rock-salt ZnO (Fm-3m), +1.6% biaxial strain in the (001) plane, other dimensions held
functional: DFT (PBEsol)
static ε_r: 34
lab value: unstrained ZnO (P63mc): static permittivity 8.84

monoclinic yttrium scandium tantalum oxide (YScTa₂O₈) (C2, monoclinic)
functional: WC
calculated E_gap: 3.8 eV

monoclinic Al₃B₃N₅As (Cm, monoclinic)
functional: DFT (PBEsol)
average volume per atom: 10 Å^3/atom

TiCoCuAg (P4mm)
functional: DFT (PBEsol)
average volume per atom: 13 Å^3/atom

η2-AlCu (C2/m, monoclinic), under uniaxial strain of +4.5% in the [001] direction, other dimensions fixed
functional: r2SCAN meta-GGA
remark: doubtful
strain energy per atom: 16.07 meV atom⁻¹

orthorhombic Ta₂Si₂CGe₃ (Cmm2, orthorhombic)
functional: PET-MAD-S 1.6 (machine-learned potential)
Hill-averaged shear modulus G_H: 14.85 GPa
Young's modulus E in the Hill approximation: 42.28 GPa
ν (Hill average): 0.424
isotropic aggregate V_P: 3.721 km/s
aggregate shear-wave velocity V_S: 1.352 km/s
Debye temperature (elastic): 179.3 K

rhombohedral Ni-Cu compound Ni₃Cu (R3̄m, rhombohedral)
functional: DFT (PBE)
calculated E_gap: 0.0 eV

Ge4SSe2Te (Pm)
functional: rev-vdW-DF2
directionally averaged hole effective mass (harmonic mean): 0.518 m₀

orthorhombic niobium molybdenum rhenium sulfide (Nb₂MoReS₈) (Pmm2, orthorhombic), +1.6% [100] uniaxial strain
functional: PBE+D3(BJ)
lattice parameter a: 3.255 angstrom
cell length b: 11.91 angstrom
lattice constant c: 5.533 angstrom
density: 5.608 g/cm³
mean NN distance: 2.408 angstrom
minimum first-shell coordination distance d_min of Nb: 2.441 angstrom

monoclinic ordered Sn₀.₂Ge₀.₄Si₀.₄ (Cm, monoclinic)
functional: r2SCAN meta-GGA
directionally averaged hole effective mass (harmonic mean): 0.118 m₀

GaAl2P3 (Imm2), on the lattice of GaAl2As3
functional: DFT (PBEsol)
Hill-averaged shear modulus G_H: 44.14 GPa
Young's modulus E in the Hill approximation: 102.4 GPa

BeZn3S4 (P3m1)
functional: GW (G0W0 from PBE)
calculated min. direct gap: 3.936 eV

tetragonal hafnium niobium carbide (HfNbC₂) (P4/mmm, tetragonal), +1.5% isotropic strain within the (001) plane
functional: DFT-LDA
average DOS within approximately ±0.2 eV of the Fermi level: 0.304 states/eV per atom
average Fermi velocity: 7.004 10⁵ m/s

monoclinic SnGe₂O₆ (C2, monoclinic), -1% isotropic strain within the (010) plane
functional: DFT (PBEsol)
remark: doubtful
directionally averaged hole effective mass (harmonic mean): 4.488 m₀

C15 ScIr₂, +1.6% equibiaxial strain in (110), other strain components zero
functional: DFT (PBE)
mean NN distance: 2.783 angstrom
minimum first-shell coordination distance d_min of Ir: 2.618 angstrom
distance from iridium to the furthest atom in its first coordination sphere: 2.660 angstrom

hexagonal gallium monophosphide (P6̄m2, hexagonal)
functional: DFT (PBEsol)
average volume per atom: 17 Å^3/atom
lab value: GaP (F-43m): volume 20.24 Å³/atom (diffraction)

β-HGaO₂
functional: DFT (PBE)
average electron effective mass: 0.28 m₀

trigonal Ga₅AlN₄As₂ (P3m1, trigonal), shear strain of +0.75% between the [0001] and [11̄00] directions
functional: HSE03
calculated E_gap: 0.0 eV

Hf2GeO3 (P-6m2)
functional: DFT (PBEsol)
average DOS within approximately ±0.2 eV of the Fermi level: 0.590 states/eV per atom

tetragonal Na-Y-Bi compound NaYBi₆ (P4/mmm, tetragonal), +2.25% [001] uniaxial strain
functional: DFT (PBE)
average DOS within approximately ±0.2 eV of the Fermi level: 0.485 states/eV per atom

Mn2Ir4HgGe (R-3m), +1.5% biaxial strain in the (0001) plane
functional: r2SCAN meta-GGA
net spin moment: 1.1 μB/atom

SiC (P-6m2)
functional: DFT (PBE)
remark: doubtful: it includes the strain energy of another functional's geometry
E − E(P3m1): 1304 meV atom⁻¹

B2 NaCl (Pm-3m)
functional: r2SCAN meta-GGA
calculated min. direct gap: 5.458 eV
lab value: NaCl (rocksalt, Fm-3m): band gap 8.4 eV (80 K, direct, Γ15(3/2)-Γ1 interband threshold, optical absorption)

monoclinic magnesium cadmium zinc telluride (MgCd₂Zn₂Te₅) (C2/m, monoclinic)
functional: MACE-MPA-0 (machine-learned potential)
formation energy per atom: -0.4 eV per atom